Computed values

DFT-PBEsol predicts that Ni3TeO6 (R3) (-3% biaxial strain in the (0001) plane) has an atomic volume of 10 Å³ per atom. As measured, unstrained Ni3TeO6 (R3) has a volume of 10.34 Å³/atom (diffraction).
DFT-HSE06 gives As1 Ba1 Ca2 P1 (P4mm) a calculated bandgap energy of 2.3 eV.
DFT-PBEsol predicts that Cr1 N3 Nb1 Ti1 (P3m1) ((0001)-plane biaxial strain: -3%, cell clamped out of plane) has a net magnetization of 0.3 Bohr magnetons per atom.
PET-MAD-S 1.6 (machine-learned potential) gives bismuth antimonate (Cmmm) (+0.8% axial strain in the [010] direction) an atomic volume of 14 Å³ per atom. Measurements on unstrained BiSbO4 (C2/c) find a volume of 12.86 Å³/atom (293 K, diffraction).
DFT (LDA) predicts that cubic AlLaO3 (Pm-3m) (remark: doubtful) has a harmonic mean of the directional hole effective masses of 0.889 m_0.
DFT-PBE gives As1 In2 Sb1 (P-4m2) (at p = 1.5 GPa) (remark: without LO-TO splitting) a highest Γ-point phonon frequency of 196 cm⁻¹.
PET-OMAD-S (machine-learned potential) predicts that N1 Nb1 Ta1 (P31m) has a formation enthalpy of -1.1 eV per atom.
DFT-PBE gives Cd2 S1 Se1 (Pmn2<sub>1</sub>) (+1% equibiaxial strain in (001)) a lattice parameter along the a axis of 4.331 Å, a b-axis lattice constant of 8.675 Å, a lattice constant c of 5.971 Å, a density ρ of 4.972 g/cc, a mean nearest-neighbor separation of 2.602 Å and a shortest Se–neighbor distance in the first coordination shell of 2.675 Å.
PET-OMAD-S (machine-learned potential) predicts that hexagonal close-packed palladium (-2% equibiaxial strain in (10-10)) has a minimum optical phonon frequency ω<sub>min</sub> at the Γ point (imaginary modes negative) of 74.31 cm⁻¹.
PBEsol+U gives Cs1 F6 Mn1 Rb1 (F-43m) a maximum spin magnetic moment on a single atom of 2.522 μB.
r2SCAN+D3(BJ) predicts that stannite Cu2ZnSiTe4 (I-42m) has a calculated bandgap energy of 0.5 eV. In experiments on it, the band gap is 1.47 eV (stannite, 300 K, direct).
DFT-PBEsol predicts that Au3 Ge4 Pd1 Sr2 (C222) has an atomic volume of 21 Å³ per atom.
DFT-PBEsol gives Ga1 In1 Sc2 Se6 (P-6m2) a lattice parameter along the a axis of 4.276 Å, a lattice constant c of 15.92 Å, a density ρ of 4.928 g/cc and a mean nearest-neighbor separation of 2.618 Å.
DFT (LDA) predicts that Al2 As1 P1 (P3m1) (+1% axial strain in the [0001] direction) (remark: without LO-TO splitting) has a highest Γ-point phonon frequency of 452 cm⁻¹.
DFT-PBE gives Co1 Cu4 Si3 (P-31m) a formation enthalpy of 0.0 eV per atom.
PET-OMat-S (machine-learned potential) gives Au2In3Sb (R3m) (remark: without LO-TO splitting) a highest Γ-point phonon frequency of 116 cm⁻¹.